formula & space group & functional & volume [Å³ per atom] & experimental value \\
\hline
InNb(PO4)2(SO4) & Cc & r2SCAN meta-GGA & 14.7 & - \\
Ag2ZnIn2 & C2/c & r2SCAN meta-GGA & 19.7 & - \\
monoclinic Pd4SnTe5 & C2/m & r²SCAN+rVV10 & 24.9 & - \\
tetragonal GdHgSbO & P4/nmm & r2SCAN meta-GGA & 21.8 & - \\
orthorhombic SiO2 & Pna21 & r2SCAN meta-GGA & 14.7 & SiO2 (P3221): volume = 12.55 Å³/atom (diffraction) \\
tetragonal Mn2Pt9Ga & P4/mmm & r2SCAN meta-GGA & 14.9 & - \\
monoclinic PtSiP & P21 & r2SCAN meta-GGA & 16.2 & - \\
cubic CrMnCoGe & F-43m & r2SCAN meta-GGA & 12.2 & - \\
monoclinic Cs4OCl2 & C2/m & r²SCAN+rVV10 & 34.6 & - \\
monoclinic LiY2IrO6 & P21/c & r2SCAN meta-GGA & 11.3 & - \\
orthorhombic Pt5Al2Si & Pbam & r2SCAN meta-GGA & 14.5 & - \\
La5PdGa2 & Pbam & r2SCAN meta-GGA & 29.9 & - \\
monoclinic C11H7Cl2NS & P21 & r²SCAN+rVV10 & 11.6 & volume = 12.53 Å³/atom (294 K, diffraction) \\
Sc2SnSe & Pmmn & r2SCAN meta-GGA & 22.9 & - \\
Ca5LaIn6 & Cmmm & r2SCAN meta-GGA & 28.8 & - \\
triclinic VP2O7 & P-1 & r²SCAN+U & 12.6 & volume = 13.61 Å³/atom (293 K, diffraction) \\
tetragonal K2InCl4F & P4/mmm & r²SCAN+rVV10 & 26.9 & - \\
TaRhPt2 & I4/mmm & r2SCAN meta-GGA & 15.2 & - \\
tetragonal Cu6SnWS8 & P-4m2 & r2SCAN meta-GGA & 18.7 & - \\
trigonal CsTlW2O8 & P-3m1 & r2SCAN meta-GGA & 21.1 & - \\
triclinic KLi2OsBr8 & P-1 & r²SCAN+rVV10 & 29.4 & - \\
orthorhombic CsLaCdSe3 & Cmcm & r²SCAN+rVV10 & 33.4 & - \\
In3TiCl6 & P21/c & r²SCAN+U+rVV10 & 27.2 & - \\
tetragonal TiNiIrZn & I-4m2 & r2SCAN meta-GGA & 13.3 & - \\
Mg30ZnNiO32 & P4/mmm & r²SCAN+U & 9.3 & - \\
trigonal Fr3NaMn2Cl8 & P-3m1 & r²SCAN+U+rVV10 & 32.4 & - \\
Tl2InVBr6 & P-1 & r²SCAN+U+rVV10 & 32.0 & - \\
tetragonal FeRh3Ga4 & P4/mmm & r2SCAN meta-GGA & 13.3 & - \\
RbLiNpO3 & Cmcm & r2SCAN meta-GGA & 16.3 & - \\
Y3Rh8Bi & R3m & r2SCAN meta-GGA & 17.6 & - \\
monoclinic FeF2 & C2/m & r²SCAN+U & 12.7 & FeF2 (P42/mnm): volume = 12.17 Å³/atom (diffraction) \\
DyNiC2 & Amm2 & r2SCAN meta-GGA & 12.0 & volume = 12.00 Å³/atom (diffraction) \\